{"formula": "Sr4Sc2TaNbO12", "sg": "I4/mmm", "xc": "MACE-MPA-0 (machine-learned potential)", "formation energy per atom [eV atom⁻¹]": -3.24}
{"formula": "NbGe2", "sg": "I4/mmm", "case": "(001) surface, 12.7 Å film", "xc": "GGA-PBEsol", "mean nearest-neighbour distance [Å]": 2.668, "separation of the film's two opposite outermost atomic planes [Å]": 10.84, "closest atom–atom distance [Å]": 2.617}
{"formula": "Cl2Pb", "sg": "Fm-3m", "xc": "MACE-MPA-0 (machine-learned potential)", "mean atomic volume [Å³/atom]": 29.3, "expt.": "Cl2Pb (Pnma): volume = 25.91 Å³/atom (diffraction)"}
{"formula": "PbSiGe2", "sg": "Pmn21", "xc": "GGA-PBE", "DOS within ~0.4 eV of EF [states/eV per atom]": 0.134}
{"formula": "Au2P2Pb", "sg": "Cmcm", "xc": "GGA-PBEsol", "lattice constant a [Å]": 3.232, "unit-cell parameter b [Å]": 11.38, "c-axis lattice parameter [Å]": 11.21, "expt.": "a = 3.236, b = 11.371, c = 11.218 Å (diffraction, on the paper's own axes)"}
{"formula": "(010) HfO4Zr surface", "sg": "P21/m", "case": "7.1 Å thick film", "xc": "GGA-PBE", "conduction band minimum below the vacuum level [eV]": 2.26}
{"formula": "Bi2GeSb2Te7", "sg": "P3m1", "case": "arsenic on the tellurium site (As(Te)) (site 2 of 7), 1 in every 21 substituted", "xc": "MACE-MPA-0 (machine-learned potential)", "remark": "doubtful: it includes the strain energy of another functional's geometry", "energy of substitution [eV]": 0.59}
{"formula": "YB2C2", "sg": "P4/mbm", "case": "Sr substituting for Y, 1 in 8", "xc": "GGA-PBE", "DOS within ~0.4 eV of EF [states/eV per atom]": 0.158}
{"formula": "(001) B1 SbY surface", "case": "12.2 Å thick film", "xc": "GGA-PBEsol", "DOS within ~0.2 eV of EF [states/eV per atom]": 0.130}
{"formula": "Al3Ga3As4Sb2", "sg": "Cm", "xc": "SCAN", "calculated E_gap [eV]": 0.66}
{"formula": "C3HfNbTa", "sg": "P3m1", "case": "neutral hydrogen interstitial (H(i)), supercell size: 24 atoms, reference: pure elements", "xc": "GGA-PBEsol", "formation energy E_f [eV]": 1.40}
{"formula": "Al2GdO6Y", "sg": "R32", "xc": "GGA-PBE", "net spin moment [Bohr magnetons per atom]": 0.70}
{"formula": "(100) CHf2N surface", "sg": "C2/m", "case": "14.6 Å thick film", "xc": "SevenNet-l3i5 (machine-learned potential)", "E_surf [J/m2]": 2.73}
{"formula": "GeLi2O6Te", "sg": "R3", "case": "neutral missing tellurium atom (v(Te)), supercell size: 40 atoms, reference: pure elements", "xc": "DFT-LDA", "remark": "doubtful: it includes the strain energy of another functional's geometry", "formation energy E_f [eV]": 13.65}
{"formula": "Pb4Hf2ZrSnO12", "sg": "Amm2", "xc": "r²SCAN", "mean atomic volume [Å³/atom]": 14.2}
{"formula": "KCl", "sg": "Immm", "case": "O substituting for Cl, under -1% of biaxial strain in the (110) plane, 1 in 16", "xc": "r2SCAN+D3(BJ)-ATM", "total spin moment ms of the cell [μB]": 1, "highest spin moment of any atom [μB]": 0.948}
{"formula": "(110) CuZr2 surface", "sg": "I4/mmm", "case": "4.5 Å thick film", "xc": "MS2", "electron work function [eV]": 3.96}
{"formula": "(10-10) hexagonal close-packed Sr surface", "case": "14.5 Å thick film", "xc": "r²SCAN", "DOS within ~0.2 eV of EF [states/eV per atom]": 1.375}
{"formula": "(11-20) CdHgTe2 surface", "sg": "R3m", "case": "4.6 Å thick film", "xc": "GGA-PBEsol", "mean nearest-neighbour distance [Å]": 2.743, "separation of the film's two opposite outermost atomic planes [Å]": 2.837, "closest atom–atom distance [Å]": 2.742}
{"formula": "GeS8Sb2Sc2Sn", "sg": "C222", "xc": "GGA-PBE", "remark": "doubtful: the gap is so narrow that the bands may be inverted", "hole effective mass (harmonic mean over directions) [m_0]": 0.097}
{"formula": "(110) AlN2Sc surface", "sg": "P4/mmm", "case": "8.6 Å thick film", "xc": "MACE-MPA-0+D3(BJ) (machine-learned potential)", "E_surf [J/m2]": 1.54}
{"formula": "(11-20) AuInSeTe surface", "sg": "R3m", "case": "4.5 Å thick film", "xc": "PET-OMat-S (machine-learned potential)", "E_surf [J/m2]": 0.05}
{"formula": "(101) tetragonal Si2W surface", "case": "14.8 Å thick film", "xc": "GGA-PBE", "DOS within ~0.2 eV of EF [states/eV per atom]": 0.362}
{"formula": "(110) HgTe surface", "sg": "F-43m", "case": "4.7 Å thick film", "xc": "GGA-PBE", "conduction band minimum below the vacuum level [eV]": 3.80, "expt.": "HgTe (F-43m): electron affinity = 5.5 eV"}